Compound  Symmetry  Case  Theory  Result  expt.
TiPtTe4  P2/m  at 6 GPa  r2SCAN+D3(BJ)  unit-cell parameter a 5.654 angstrom; b lattice parameter 3.856 angstrom; c-axis lattice parameter 6.603 angstrom; mass per unit volume 8.690 g/cm^3; mean nearest-neighbour (NN) spacing 2.688 angstrom; smallest first-neighbour distance of titanium 2.697 angstrom  -
Co2Pd6Ni  Fmmm  +0.75% biaxial strain in the (001) plane  DFT (r2SCAN)  unit-cell parameter a 3.865 angstrom; b lattice parameter 11.32 angstrom; c-axis lattice parameter 11.42 angstrom; mass per unit volume 10.83 g/cm^3; mean nearest-neighbour (NN) spacing 2.608 angstrom; smallest first-neighbour distance of palladium 2.605 angstrom  -
Nb4Si4BiSb3  I4mm  -  DFT (r2SCAN)  unit-cell parameter a 5.193 angstrom; c-axis lattice parameter 16.54 angstrom; mass per unit volume 7.879 g/cm^3; mean nearest-neighbour (NN) spacing 2.710 angstrom  -
RbSc5Te8  C2/m  -  DFT (r2SCAN)  unit-cell parameter a 21.53 angstrom; b lattice parameter 4.185 angstrom; c-axis lattice parameter 10.35 angstrom; mass per unit volume 4.899 g/cm^3; mean nearest-neighbour (NN) spacing 2.964 angstrom; conventional unit cell angle β 104.5 degrees  a = 21.306, b = 4.139, c = 10.22 Å (on the paper's own axes)
SnTe2  Pa-3  started as pyrite  r2SCAN+rVV10  unit-cell parameter a 7.541 angstrom; mass per unit volume 5.791 g/cm^3; mean nearest-neighbour (NN) spacing 2.911 angstrom; minimum distance from Sn to any other atom 3.178 angstrom  -
K2Li2SrP2  R-3m  -3% biaxial strain in the (0001) plane  DFT (r2SCAN)  unit-cell parameter a 4.371 angstrom; c-axis lattice parameter 39.03 angstrom; mass per unit volume 1.864 g/cm^3; mean nearest-neighbour (NN) spacing 2.825 angstrom; smallest first-neighbour distance of potassium 3.247 angstrom; largest K–ligand distance in the first coordination shell 3.250 angstrom  -
BaCdAsF  P4/nmm  -0.75% uniaxial strain along [001]  DFT (PBEsol)  unit-cell parameter a 4.396 angstrom; c-axis lattice parameter 9.381 angstrom; mass per unit volume 6.297 g/cm^3; mean nearest-neighbour (NN) spacing 2.704 angstrom; smallest first-neighbour distance of barium 2.638 angstrom; largest Ba–ligand distance in the first coordination shell 2.638 angstrom  unstrained BaCdAsF (P4/nmm): a = 4.401 Å (powder)
Fe4Co4PtNi  Amm2  at 5 GPa  DFT (PBEsol)  unit-cell parameter a 3.500 angstrom; b lattice parameter 3.547 angstrom; c-axis lattice parameter 17.68 angstrom; mass per unit volume 10.79 g/cm^3; mean nearest-neighbour (NN) spacing 2.457 angstrom; smallest first-neighbour distance of iron 2.432 angstrom  -
YbNiIn2  Cmcm  -2% uniaxial strain along [010]  DFT (r2SCAN)  unit-cell parameter a 4.306 angstrom; b lattice parameter 10.08 angstrom; c-axis lattice parameter 7.569 angstrom; mass per unit volume 9.328 g/cm^3; mean nearest-neighbour (NN) spacing 2.700 angstrom; smallest first-neighbour distance of indium 2.654 angstrom  YbNiIn2 (Cmcm): a = 4.307, b = 10.33, c = 7.581 Å (diffraction, on the paper's own axes)
Ta2MnSe4  C2/m  spins parallel  DFT (PBEsol)  unit-cell parameter a 13.81 angstrom; b lattice parameter 3.462 angstrom; c-axis lattice parameter 6.268 angstrom; mass per unit volume 9.036 g/cm^3; mean nearest-neighbour (NN) spacing 2.579 angstrom  -
La2Pd2Au3  C2/m  -0.75% biaxial strain in the (010) plane  DFT (r2SCAN)  unit-cell parameter a 9.999 angstrom; b lattice parameter 4.443 angstrom; c-axis lattice parameter 7.224 angstrom; mass per unit volume 11.89 g/cm^3; mean nearest-neighbour (NN) spacing 2.857 angstrom; smallest first-neighbour distance of gold 2.804 angstrom  -
V2MoSe6  P-6m2  -  r2SCAN+rVV10  unit-cell parameter a 3.326 angstrom; c-axis lattice parameter 19.98 angstrom; mass per unit volume 5.828 g/cm^3; mean nearest-neighbour (NN) spacing 2.506 angstrom; smallest first-neighbour distance of selenium 2.491 angstrom; largest Se–ligand distance in the first coordination shell 2.534 angstrom  -
Mn2S3  R-3c  -0.5% biaxial strain in the (0001) plane  DFT (PBEsol)  unit-cell parameter a 5.655 angstrom; c-axis lattice parameter 15.60 angstrom; mass per unit volume 4.752 g/cm^3; mean nearest-neighbour (NN) spacing 2.265 angstrom; smallest first-neighbour distance of manganese 2.265 angstrom; largest Mn–ligand distance in the first coordination shell 2.301 angstrom  -
MnPt2Ni3  Pmmm  -  DFT (PBEsol)  unit-cell parameter a 2.661 angstrom; b lattice parameter 3.532 angstrom; c-axis lattice parameter 7.875 angstrom; mass per unit volume 13.94 g/cm^3; mean nearest-neighbour (NN) spacing 2.530 angstrom; smallest first-neighbour distance of nickel 2.459 angstrom  -
GeSiC  I-4m2  -  DFT (r2SCAN)  unit-cell parameter a 3.383 angstrom; c-axis lattice parameter 14.66 angstrom; mass per unit volume 4.462 g/cm^3; mean nearest-neighbour (NN) spacing 2.033 angstrom; smallest first-neighbour distance of carbon 1.973 angstrom; largest C–ligand distance in the first coordination shell 2.030 angstrom  -
Co2PdSiO4  Fmm2  +1.5% biaxial strain in the (001) plane  DFT (r2SCAN)  unit-cell parameter a 6.704 angstrom; b lattice parameter 6.738 angstrom; c-axis lattice parameter 8.351 angstrom; mass per unit volume 5.571 g/cm^3; mean nearest-neighbour (NN) spacing 1.799 angstrom; smallest first-neighbour distance of oxygen 1.633 angstrom  -